Simulation summary

Q: What does r2SCAN+SOC give for Mo5WN3 [No. 156]?
A: The formation energy from the elements is -0.3 eV atom⁻¹.

Q: What does DFT-r2SCAN give for YAgZn [P-6m2]?
A: The formation energy from the elements is -0.4 eV atom⁻¹.

Q: What does DFT-HSE06 give for PtO2 [No. 205]?
A: The calculated Eg is 1.3 eV.
Experiment gives PtO2 (P-3m1) a band gap of 1.8 eV (nanostructure, quoted from Jin et al.).

Task: estimate the DFT-r2SCAN result for LaYSbBi [No. 8].
Answer: DOS within ~0.4 eV of EF 0.124 states/eV per atom

Q: What does DFT-HSE06 give for ordered Cd0.5Zn0.5Se0.5Te0.5 [No. 160] (ε_biax = +0.8% in the (10-10) plane)?
A: The calculated Eg is 1.5 eV.

Task: estimate the MACE-MPA-0 (machine-learned potential) result for Ag2ZnPt [No. 99].
Answer: bulk modulus 102 GPa

Q: What does DFT-PBEsol give for Pb4CaSe3S2 [No. 8]?
A: The calculated Eg is 0.9 eV.

Q: What does N12 give for Sc2AlO [P63/mmc]?
A: The calculated Eg is 0.0 eV.

Q: What does DFT-PBEsol give for ScLiTe2 [No. 164]?
A: The formation energy from the elements is -1.2 eV atom⁻¹.

Task: estimate the DFT-PBEsol result for Mg3Zn2S5 [R-3m] (remark: without LO-TO splitting).
Answer: highest-frequency Γ mode without LO–TO splitting 388 cm^-1

Q: What does HISS give for ZnGa2S2Te2 [C2] (remark: without LO-TO splitting)?
A: The highest-frequency Γ mode without LO–TO splitting is 344 cm^-1.

Q: What does DFT (LDA) give for CS2 [No. 64] (under 6 GPa pressure)?
A: The volume per atom is 17 Å³/atom.

Task: estimate the DFT-r2SCAN result for CdGaSbTe [R3m] (+2.25% biaxial strain in the (0001) plane).
Answer: lowest optical phonon frequency at Γ (imaginary shown as negative) 36.45 cm^-1

Q: What does DFT-PBEsol give for CaYC4 [Cmmm] (remark: without LO-TO splitting)?
A: The highest-frequency Γ mode without LO–TO splitting is 1770 cm^-1.

Task: estimate the DFT-HSE06 result for RbKLi2S2 [P4mm].
Answer: calculated Eg 4.0 eV

Q: What does DFT-PBEsol give for BaCu2Sn2 [C2/m]?
A: The elastic-constant Debye temperature TD is 241.5 K.

Task: estimate the DFT-HSE06 result for InZn2CoMg2 [No. 12].
Answer: DOS within ~0.2 eV of EF 0.323 states/eV per atom

Q: What does DFT-HSE06 give for GaAgZr2 [No. 123] (remark: without LO-TO splitting)?
A: The highest-frequency Γ mode without LO–TO splitting is 214 cm^-1.

Task: estimate the DFT-HSE06 result for Sc2InN3 [Immm].
Answer: calculated Eg 2.3 eV

Task: estimate the DFT-r2SCAN result for W3NiB4 [No. 8].
Answer: calculated Eg 0.0 eV

Q: What does DFT (LDA) give for AlCu2BSe4 [No. 82]?
A: The volume per atom is 18 Å³/atom.

Q: What does DFT-HSE06 give for Al4N3P [No. 6]?
A: The calculated minimum vertical band gap is 1.439 eV.

Task: estimate the DFT-PBEsol result for SnInAgSe4 [No. 82].
Answer: volume per atom 27 Å³/atom

Q: What does SG4 give for ZrAuGa2 [P4/mmm] (at 1.5 GPa)?
A: The DOS within ~0.2 eV of EF is 0.359 states/eV per atom and the average electron speed at the Fermi level is 6.507 10⁵ m/s.